Computed values

Q: What does PBE0@PBE give for monoclinic KO₃Cl (space group P2₁/m)?
A: The theoretical E_gap is 8.01 eV.
Experimentally, it has a band gap of 8.0 eV (reflection and photoemission yield spectra).

Task: estimate the PBEsol result for Mn₂CaP₂(112̄0) (space group P3̄m1) (3.7 Å thick).
Answer: γ_surf 1.36 J/m²